{"compound": "CoNbGe2", "space_group": "P4/nmm", "method": "GGA-PBEsol", "compression modulus [GPa]": 172}
{"compound": "Zr3Ti3GaSb2", "space_group": "P-62m", "method": "MACE-MPA-0 (machine-learned potential)", "compression modulus [GPa]": 118}
{"compound": "Sc4S", "space_group": "No. 166", "method": "PET-MAD-S 1.6 (machine-learned potential)", "compression modulus [GPa]": 63}
{"compound": "Pb2HgS3", "space_group": "No. 12", "method": "PET-OMAD-S (machine-learned potential)", "compression modulus [GPa]": 44}
{"compound": "CsMgTlCl6", "space_group": "No. 149", "method": "GGA-PBEsol", "compression modulus [GPa]": 16}
{"compound": "NiPd2Zn3", "space_group": "No. 123", "method": "r²SCAN", "compression modulus [GPa]": 163}
{"compound": "Na4Zn2TiSnS2Se6", "space_group": "Cm", "method": "MACE-MPA-0+D3(BJ) (machine-learned potential)", "compression modulus [GPa]": 33}
{"compound": "ordered PbS0.8Se0.2", "space_group": "No. 87", "method": "PET-MAD-S 1.6 (machine-learned potential)", "compression modulus [GPa]": 55}
{"compound": "ordered Ta0.625Nb0.375Co", "space_group": "No. 8", "method": "MACE-MPA-0 (machine-learned potential)", "compression modulus [GPa]": 219}
{"compound": "TiTaNbRh", "space_group": "No. 99", "method": "GGA-PBEsol", "compression modulus [GPa]": 198}
{"compound": "Sr3AlO", "space_group": "No. 221", "method": "r²SCAN", "compression modulus [GPa]": 43}
{"compound": "ScTa6Nb2", "space_group": "No. 71", "method": "PET-OMAD-S (machine-learned potential)", "compression modulus [GPa]": 142}
{"compound": "RhAuCu2", "space_group": "No. 123", "method": "PET-OMAD-S (machine-learned potential)", "compression modulus [GPa]": 176}
{"compound": "NbNi", "space_group": "No. 129", "method": "r²SCAN", "compression modulus [GPa]": 204}
{"compound": "Fe3Al", "space_group": "No. 71", "method": "PET-OMat-S (machine-learned potential)", "compression modulus [GPa]": 130, "experiment": "Fe3Al (Fm-3m): bulk modulus = 144 GPa (single crystal, single-crystal elastic constants)"}
{"compound": "RbTlIn2I4", "space_group": "No. 10", "method": "HSE", "compression modulus [GPa]": 13}